| Compound | Symmetry | System | Theory | Remark | Calculated band gap E_g [eV] | measured |
|---|---|---|---|---|---|---|
| InGaN2 | P3m1 | - | GW (G₀W₀@PBE) | - | 0.76 | In0.5Ga0.5N (alloy, wurtzite, P63mc): band gap = 1.75 eV (film, 295 K, optical absorption) |
| SnZnO2 | P3m1 | - | HSE06 | - | 0.34 | - |
| Mg2CrSeO8 | Amm2 | keeping the Mg2CrWO8 lattice | HSE03 | - | 3.56 | - |
| Pb3Sn5 | C222 | - | r²SCAN | - | 0.00 | - |
| InGaSbAs3 | P3m1 | - | HSE03 | - | 0.00 | - |
| Pb3HfSn2O9 | Cmmm | - | HSE06@PBE | - | 3.82 | - |
| PbZrO2Se | P4/mmm | under 2.5 GPa | HSE06@PBE | - | 1.38 | - |
| CaSn2ZnSe4 | P4mm | under 2 GPa | MS2 | - | 0.00 | - |
| SnGeTe2 | Cm | +2.25% biaxial strain in the (001) plane, other dimensions held | PBE0 | - | 1.16 | - |
| NaAlTe2 | I4/mcm | at 1 GPa | PBEsol | - | 1.19 | - |
| HfZrTi2O8 | Amm2 | - | HSE03 | - | 3.65 | - |
| Mg3ZnO4 | Pmm2 | (010)-plane biaxial strain: +1.5% | HSE06@PBE | - | 3.53 | - |
| Mg2CdZn3Se6 | P3m1 | (11-20) in-plane biaxial strain of +1%, no out-of-plane cell relaxation | AM05 | - | 1.02 | - |
| InGa2N3 | R3 | - | PBE0@PBE | - | 2.38 | - |
| Pt3SSe5 | P3m1 | (0001)-plane biaxial strain: -1.5% | LDA+SOC | - | 0.00 | - |
| GaAs | R-3m | - | LDA | doubtful: the gap is so narrow that the bands may be crossed or inverted | 0.14 | GaAs (sphalerite, F-43m): band gap = 1.43 eV (at Γ) |
| WMoS4 | P-6m2 | (0001) in-plane biaxial strain of +2.25%, no out-of-plane cell relaxation | HSEsol | - | 1.06 | unstrained WMoS4 (alloy, P63/mmc): band gap = 1.4 eV (photoluminescence at ambient conditions) |
| rutile GeO2 | P42/mnm | (001)-plane biaxial strain: -0.5% | AM05 | - | 0.96 | unstrained GeO2 (rutile, P42/mnm): band gap = 4.68 eV (10 K, optical absorption) |
| AuGaSeTe | - | 2D sheet | HSE06 | - | 0.00 | - |
| ZrSiO | P4/nmm | - | revPBE | - | 0.00 | - |
| Ga3SeS2 | C2/m | (010)-plane biaxial strain: -0.8% | r2SCAN+rVV10 | - | 1.59 | - |
| VIrSi | F-43m | - | r²SCAN | - | 0.48 | - |
| Al2PAs | P3m1 | under 0.5 GPa | LDA | - | 1.48 | - |
| InN | - | (0001)-plane biaxial strain: +1% | HSEsol | doubtful: the step to a band edge, which was taken from another method's bands, may not hold here | 0.61 | unstrained InN (wurtzite, P63mc): band gap = 0.7 eV (298 K, approximate) |
| tetragonal HfO2 | - | - | MS2 | - | 4.82 | HfO2 (monoclinic, P21/c): band gap = 5.7 eV |
| ZrSiO4 | Cmmm | - | HSE06@PBE | - | 3.35 | ZrSiO4 (phase not stated): band gap = 6.5 eV |
| YInN2 | R-3m | - | GW (G₀W₀@PBEsol) | - | 2.40 | - |
| W2MoSi6 | C222 | -1.5% uniaxial strain along [001], other dimensions held | PBEsol | - | 0.00 | - |
| WMo3O12 | Pm | (001)-plane biaxial strain: -1.2% | r2SCAN+rVV10 | - | 1.67 | - |
| GdScSb4 | Amm2 | - | PBE | - | 0.00 | - |
| zinc-blende HgSe | F-43m | (111) in-plane biaxial strain of +2.4%, no out-of-plane cell relaxation | LDA | - | 0.00 | unstrained HgSe (F-43m): band gap = 0.0 eV (zero-gap material) |
| SrHgPCl | Pmm2 | - | HSEsol | - | 0.89 | - |